According to MACE-MPA-0 (machine-learned potential), rhombohedral lithium metaarsenate [R-3c] (remark: without LO-TO splitting) has an ω_max(Γ) of 805 cm^-1.
At the GGA-PBE level, orthorhombic Co11Ru [Pmm2] shows a total magnetic moment per atom of 1.46 μB per atom.
At the r²SCAN level, wurtzite aluminum nitride shows an average volume per atom of 10.4 A^3/atom. In the lab, AlN (P63mc) shows a volume of 10.43 Å³/atom (diffraction).
At the MACE-MPA-0 (machine-learned potential) level, rhombohedral AlNb4N5 [R-3m] (remark: without LO-TO splitting) shows an ω_max(Γ) of 680 cm^-1.
According to r²SCAN, tetragonal Pd2SrAsSb [I4mm] has an E_form of -0.82 eV/atom.
At the revPBE level, trigonal InBP2 [P3m1] (+1% uniaxial strain along [0001]) shows an average volume per atom of 19.0 A^3/atom.
At the GGA-PBEsol level, trigonal AlScN2 [P3m1] (at 15 GPa) shows a lowest Γ-point phonon frequency excluding acoustic modes (imaginary reported as negative) of 166.0 cm^-1, an average ε∞ of 6.197 and an orientationally averaged refractive index in the long-wavelength limit of 2.489.
According to r²SCAN, monoclinic lead diselenite [P21/c] (-1.5% uniaxial strain along [010], other dimensions held) has an average nearest-neighbor distance of 1.801 Å, a distance from selenium to the closest atom in its first coordination shell of 1.670 Å and a largest Se–ligand distance in the first coordination shell of 1.857 Å.
At the HSE06@PBE level, trigonal MgCaSrBaGe2O8 [P3m1] (on the lattice of BaSrCaMgSi2O8) shows a calculated minimum vertical band gap of 5.627 eV.
According to PBEsol+D3(BJ), orthorhombic Al4PAs3 [Pmm2] (-2.4% biaxial strain in the (001) plane) has an electron band mass of 0.30 m_e.
At the GGA-PBE level, orthorhombic potassium niobate shows an E − E(Pm-3m) of -17.43 meV per atom.
At the PBE+D3(BJ) level, rhombohedral ZrHf2S6 [R-3] (+2% biaxial strain in the (0001) plane, other dimensions held) (remark: without LO-TO splitting) shows an ω_max(Γ) of 318 cm^-1.
At the GGA-PBE level, tetragonal Ni2Fe2Mn [I4mm] (+2% uniaxial strain along [001]) shows a DOS within ~0.2 eV of EF of 1.302 states/eV per atom, a spin polarisation near the Fermi level of 3.61 %, a largest on-site spin moment of 2.323 μB, a ΔE vs. the undeformed cell of 2.530 meV per atom and an applied uniaxial stress (σ > 0 for tension) of 4.018 GPa.
According to LDA, orthorhombic AlCuMn2 [Pmmm] (+2.25% shear strain between [010] and [100]) has a DOS within ~0.2 eV of EF of 0.941 states/eV per atom, an average vF of 2.594 10⁵ m/s, a spin polarisation near the Fermi level of 15.16 %, a largest on-site spin moment of 2.206 μB, a ΔE vs. the undeformed cell of 2.695 meV per atom and a stress in shear of 3.279 GPa.
At the r²SCAN+rVV10 level, Ti2CS2 [I4/mmm] shows a crystal density of 3.222 g/cm³, an average nearest-neighbor distance of 2.231 Å, an a of 4.050 Å, a lattice parameter c of 10.80 Å and an average Ti-site bond length (2 nearest neighbors) of 2.025 Å.
According to GGA-PBE, cubic WNb [Pm-3m] has a DOS within ~0.2 eV of EF of 0.587 states/eV per atom and an average vF of 8.182 10⁵ m/s.
At the GGA-PBE level, tetragonal SnIn4Ag2 [I4mm] (+2.4% biaxial strain in the (100) plane) shows a DOS within ~0.2 eV of EF of 0.432 states/eV per atom.
According to GGA-PBEsol, monoclinic Sn2GeSi [Pm] (-3% uniaxial strain along [001], other dimensions held) has a ΔE vs. the undeformed cell of 9.497 meV per atom and an applied uniaxial stress (σ > 0 for tension) of -3.651 GPa.
According to GGA-PBEsol, orthorhombic iron distannide [Fmmm] has a largest Fe–ligand distance in the first coordination shell of 2.747 Å.
According to PET-OMat-S (machine-learned potential), orthorhombic Zn2Hg2TeSe3 [Fmm2] (on the lattice of Cd2Zn2TeSe3) has a lowest Γ-point phonon frequency excluding acoustic modes (imaginary reported as negative) of 25.84 cm^-1.
At the GGA-PBE level, antifluorite sodium selenide (+2% uniaxial strain along [001], other dimensions held) shows an average nearest-neighbor distance of 2.981 Å, a distance from selenium to the closest atom in its first coordination shell of 2.981 Å and a largest Se–ligand distance in the first coordination shell of 2.981 Å.
At the GGA-PBEsol level, YSc2InN4 [I-4m2] shows an a of 4.628 Å, a lattice parameter c of 9.241 Å, a crystal density of 5.867 g/cm³, an average nearest-neighbor distance of 2.241 Å, a distance from yttrium to the closest atom in its first coordination shell of 2.317 Å and a largest Y–ligand distance in the first coordination shell of 2.389 Å.
At the LDA level, tetragonal hafnium titanate [P-4m2] (remark: doubtful) shows a directionally averaged hole effective mass (harmonic mean) of 1.745 m_e.
According to PW91, monoclinic GeSi3O8 [C2/m] (+2% uniaxial strain along [001]) has a calculated bandgap of 4.13 eV.
At the LDA level, trigonal HgCdSSe [P3m1] (+2% biaxial strain in the (0001) plane) shows a lowest Γ-point phonon frequency excluding acoustic modes (imaginary reported as negative) of 29.05 cm^-1.
At the GGA-PBE level, Fe2Co3Pt [Cmmm] (-3% biaxial strain in the (001) plane, other dimensions held) (remark: doubtful) shows a ΔE vs. the undeformed cell of 31.34 meV per atom.
At the MACE-MPA-0 (machine-learned potential) level, hexagonal mercury sulfide [P63mc] (started as P63mc (form 2)) shows an E_form of -0.13 eV/atom. Experiment gives HgS (α (cinnabar), P3121) a formation enthalpy of -58.2 kJ/mol, or -0.302 eV/atom (298 K).
According to PET-OMAD-S (machine-learned potential), Na2CuInP2 [P-4m2] has an arithmetic mean of the Voigt and Reuss shear moduli of 21.63 GPa, a Hill-averaged Young's modulus of 55.79 GPa, an elastic stiffness constant C11 of 89.05 GPa, an elastic stiffness constant C12 of 32.86 GPa, an elastic stiffness constant C13 of 22.17 GPa and an elastic stiffness constant C33 of 70.80 GPa.
At the r²SCAN level, monoclinic Sn3CrKO8 [Cm] shows a largest on-site spin moment of 2.900 μB.
According to GGA-PBE, tetragonal AuHf2 [I4/mmm] (+1.5% biaxial strain in the (001) plane) has a lowest Γ-point phonon frequency excluding acoustic modes (imaginary reported as negative) of 74.22 cm^-1.
At the GGA-PBE level, trigonal ZnMgO2 [P3m1] (+1.6% biaxial strain in the (0001) plane) shows a directionally averaged hole effective mass (harmonic mean) of 0.925 m_e, a ΔE vs. the undeformed cell of 3.716 meV per atom and a mean in-plane stress (negative in compression) of 2.994 GPa.
According to GGA-PBE, ScNi2Si3 [I4/mmm] has an E_form of -0.67 eV/atom.